Compound	Space group	System	Functional	Remark	Result	experiment
Ir₄CuAl₃	Pmmm	-	SG4	-	average volume per atom 13.2 Å^3/atom	-
SrVF₆	R3̄m	-	BLYP	-	maximum local spin moment 0.927 μ_B	-
AgF2H	R-3m	-	LDA	-	m_e* 0.54 m0	-
Pd₂Se₃	R3̄	-	MS-PBEl	-	E_form -0.25 eV atom⁻¹	-
alpha-TiCl₃	R3̄	-	TPSS	-	calculated E_g 0.00 eV	-
Li₃CuF₆	R3	-	PBEsol	doubtful	m_e* 5.33 m0	-
Ta₃Cd₂	I4/mmm	-	MACE-MPA-0 (machine-learned potential)	doubtful: it relaxed to a cell whose proportions differ from the given one's by over 8%	lowest optical phonon frequency at Γ (imaginary shown as negative) 65.65 cm-1	-
CuHS	Aem2	-	LDA	-	hole conductivity effective mass (directional harmonic mean) 0.524 m0	-
Fe2Si	P-3m1	spins alternating (11-20) planes	LDA	-	electronic density of states near the Fermi level (within about 0.4 eV) 0.964 states/eV per atom	-
VSi₄C₄Sn	Cm	-	PBEsol+DMFT	-	calculated E_g 0.00 eV	-
C₃H₅AuClN	P2₁/m	at p = 2 GPa	revPBE0	-	calculated min. direct gap 5.382 eV	-
SrBi2O6	P-31m	-	MACE-MPA-0+D3(BJ) (machine-learned potential)	-	average volume per atom 16.3 Å^3/atom	volume = 15.77 Å³/atom (diffraction)